We ran HSE on C1 Si1 Sn8 (space group I4̄) (remark: without LO-TO splitting) and found that its highest optical phonon frequency at Γ is 539 cm-1.

When Sc2CdIn (space group Fm-3m) is calculated with HISS (remark: without LO-TO splitting), the highest optical phonon frequency at Γ is 202 cm-1.

We ran r²SCAN on B3GaAs4 (space group P3m1) (on the lattice of B3GaP4) (remark: without LO-TO splitting) and found that its highest optical phonon frequency at Γ is 789 cm-1.

When hexagonal WSi₂ is calculated with LDA (remark: without LO-TO splitting), the highest optical phonon frequency at Γ is 424 cm-1. In the lab, WSi2 (I4/mmm) shows a highest zone-centre phonon of 450 cm⁻¹ (film, Raman scattering).

When Ir1 Mg1 Rh1 Zr1 (space group F4̄3m) (constrained to the MgTiIrRh lattice) is calculated with SevenNet-l3i5 (machine-learned potential) (remark: without LO-TO splitting), the highest optical phonon frequency at Γ is 318 cm-1.

We ran GGA-PBEsol on Cu2O (space group Pn-3m) (remark: without LO-TO splitting) and found that its highest optical phonon frequency at Γ is 654 cm-1. Experimentally, it has a highest zone-centre phonon of 79 meV, or 637 cm⁻¹ (Γ4- (Γ15-) mode).

We ran GGA-PBEsol on Ba2 Mg2 P4 Sr1 (space group C2/m) (remark: without LO-TO splitting) and found that its highest optical phonon frequency at Γ is 399 cm-1.

When Cd5S4Se (space group R3m) (at 8 GPa) is calculated with B3LYP (remark: without LO-TO splitting), the highest optical phonon frequency at Γ is 330 cm-1.

When wurtzite InSb (sheared by +4.5% between the [0001] and [11̄00] axes) is calculated with GGA-PBEsol (remark: without LO-TO splitting), the highest optical phonon frequency at Γ is 175 cm-1. As measured, unstrained InSb (zinc blende, F-43m) has a highest zone-centre phonon of 180 cm⁻¹ (Raman spectroscopy).

When K1 La1 S2 (space group R3̄m) is calculated with GGA-PBEsol (remark: without LO-TO splitting), the highest optical phonon frequency at Γ is 238 cm-1.

We ran SevenNet-l3i5 (machine-learned potential) on HfNbRu2N4 (space group P3m1) (remark: without LO-TO splitting) and found that its highest optical phonon frequency at Γ is 553 cm-1.

When C3 Mg2 (space group Pnnm) (ε_biax = -3.6% in the (001) plane) is calculated with LDA (remark: without LO-TO splitting), the highest optical phonon frequency at Γ is 1819 cm-1.